Simulation summary

Calculations on a (101)-oriented surface of cooperite (platinum(II) sulfide) (9.2 Å thick layer) with PBE yield a calculated Eg (direct) of 0.560 eV. In experiments on PtS (tetragonal, B17, P42/mmc), the band gap is 0.64 eV (polycrystal, thermal gap, p-type).
Calculations on a sheet of 2H-WSSe (P63mc) (3 layers) with r2SCAN (remark: doubtful) yield an electron affinity of 3.44 eV.
Calculations on a neutral Ti vacancy in rutile TiO2 (P42/mnm) (24-atom cell) with LDA yield a net μ_spin per cell of 3.951 μB and a highest spin moment of any atom of 0.591 μB.
Calculations on a (110)-oriented surface of diamond cubic silicon (Fd3̄m, cubic) (H-terminated 3.9 Å slab) with HSE06@PBE yield a calculated band gap Eg of 2.87 eV. Experimentally, bulk Si (diamond structure, Fd-3m) has a band gap of 1.12 eV.
With HSE06@PBE, we obtain for the neutral O vacancy (VO) (site 4 of 4) in monoclinic GeSi₃O₈ (C2, monoclinic) (supercell size: 24 atoms) a calculated maximum gap around the Fermi energy of 6.000 eV and a calculated E_LUMO − E_HOMO of 6.000 eV.
With PBEsol, we obtain for Sn2GeSi (Cm) a cell length a of 5.986 Å, a b of 5.507 Å, a lattice constant c of 6.028 Å, a mass per unit volume of 6.414 g/cm3, a mean nearest-neighbor separation of 2.637 Å and a lattice angle β of the conventional cell of 118.2 deg.
With B3LYP, we obtain for Mg6Al2ScGaO12 (Pm) (remark: doubtful: it includes the strain energy of another functional's geometry) an alloy formation enthalpy from the R3m parent compounds Mg₃AlGaO₆ and Mg₃AlScO₆ of -3.455 meV/atom.
With PBE0@PBE, we obtain for a (110)-oriented surface of cubic cadmium fluoride (21.0 Å thick layer) a calculated band gap Eg of 5.76 eV. In experiments on bulk CdF2 (cubic fluorite, Fm-3m), the band gap is 8.0 eV.
With PBE, we obtain for a (0001)-oriented surface of corundum-type titanium(III) oxide (7.0 Å thick layer) a workfunction of 3.16 eV. Experiment gives Ti2O3 (R-3c) a work function of 3.9 eV (single crystal, (10-12) face, UHV cleaved).
Calculations on tetragonal SnPbCs₂Cl₆ (P4/mmm, tetragonal) with PET-OMAD-S (machine-learned potential) yield a formation energy from the elements of -1.51 eV atom⁻¹.
Calculations on LiAgReI6 (R3) with HSE06@PBE yield a highest spin moment of any atom of 2.090 μB.
With HSE06, we obtain for a (112̄0)-oriented surface of trigonal Ga₂AsSb (P3m1, trigonal) (4.2 Å thick layer) an ionization energy of 5.69 eV.
With WC, we obtain for the neutral Ga vacancy (VGa) in rhombohedral GaInPAs (R3m, rhombohedral) (supercell size: 28 atoms) (remark: doubtful) a net μ_spin per cell of 0.000 μB and a highest spin moment of any atom of 0.000 μB.
With HSE06@PBE, we obtain for a (100)-oriented surface of tetragonal HfO₂ (hafnium oxide) (P4₂/nmc, tetragonal) (19.5 Å thick layer) (remark: doubtful: the k-points may have missed a band edge, or a crossing of bands) a calculated band gap Eg of 5.45 eV. In experiments on bulk HfO2 (phase not stated), the band gap is 5.8 eV (approximate).
Calculations on the (001) surface of Cu (Fm-3m) (5.5 Å film) with PBE yield a surface energy γ of 1.45 J/m2. When Cu (fcc, Fm-3m) is measured, the mean surface energy is 1.75 J/m².
Calculations on monoclinic Ta₄ScLuY₂O₁₆ (C2, monoclinic) with LDA yield a cell volume per atom of 11.4 Å³ per atom.
Calculations on hexagonal Sn₅Mn₆YGe (P6̄m2, hexagonal) with PBE yield a total magnetic moment per atom of 0.97 Bohr magnetons per atom.
With LDA (VWN), we obtain for Cu substituting for Ni in half-Heusler NiMnSb (F-43m) (25% Cu) an electronic density of states near the Fermi level (within about 0.4 eV) of 0.370 states/eV per atom, a net μ_spin per cell of 16.84 μB and a highest spin moment of any atom of 3.650 μB.
With revPBE, we obtain for the (11-20) surface of RuCuAl4 (R-3m) (8.2 Å film) an electronic density of states near the Fermi level (within about 0.2 eV) of 0.474 states/eV per atom.
With PBE, we obtain for a neutral Si vacancy (site 1 of 10) in Ge2Si5 (R3m) (42-atom cell, Ge-rich) (remark: doubtful: it includes the strain energy of another functional's geometry) an E_form of 2.26 eV.
Calculations on CdCu₂ Laves phase (P6₃/mmc, hexagonal) with PBE yield an electronic density of states near the Fermi level (within about 0.4 eV) of 0.356 states/eV per atom.
Calculations on a (110)-oriented surface of NaCl-type tin selenide (10.5 Å thick layer) with r2SCAN+rVV10 (remark: doubtful: it includes the strain energy of another functional's geometry) yield a surface energy γ of 0.55 J/m2.
With LDA, we obtain for a (100)-oriented surface of orthorhombic Pb₇La₃ (Cmmm, orthorhombic) (9.5 Å thick layer) (remark: doubtful) an electronic density of states near the Fermi level (within about 0.2 eV) of 0.523 states/eV per atom.
With PBEsol, we obtain for a (112̄0)-oriented surface of rhombohedral PtRh (R3̄m, rhombohedral) (8.2 Å thick layer) a surface energy γ of 2.51 J/m2.
With PBEsol, we obtain for Mo substituting for Ti in TiNbH4 (R-3m) (1 in 4) a substitution energy E_sub of 1.55 eV.
With HSE06, we obtain for a sheet of Ge2SSe (Pmc21) (2 layers) (remark: doubtful) an ionization energy of 5.02 eV. Experimentally, Ge2SSe (alloy, Pnma) has an ionisation energy of 5.6 eV (XPS).
Calculations on N-site B (BN) in rhombohedral ZrHf₂CN (R3m, rhombohedral) (1/7 substitution) with PBE yield a substitution energy E_sub of 2.26 eV.
Calculations on O-site N (NO) (5-fold site) in double perovskite strontium copper tellurate (3.33% N substitution) with PBEsol yield a cell length a of 5.433 Å, a lattice constant c of 8.482 Å, an average distance from the dopant site to its nearest neighbor of 1.980 Å and a per-atom volume change ΔV/V0 of 0.038 %.
With PBEsol, we obtain for a (010)-oriented surface of monoclinic HfY₂GeO₇ (Cm, monoclinic) (13.9 Å thick layer) an ionization energy of 5.68 eV.
Calculations on the (100) surface of TiSi (Cmmm) (9.0 Å film) with LDA yield a mean nearest-neighbor separation of 2.599 Å, a geometric slab thickness excluding atomic radii of 7.248 Å and a minimum distance between any two atoms of 2.571 Å.
Calculations on Fe-site Cd (CdFe) (site 1 of 2) in rhombohedral Fe₂BiLaO₆ (R3, rhombohedral) (1/6 substitution) with RPBE yield a net μ_spin per cell of 4 μB and a highest spin moment of any atom of 3.778 μB.
With r2SCAN, we obtain for In substituting for Ge in ZrGeO4 (P4/nbm) (1 in 4) a substitution energy E_sub of 2.59 eV.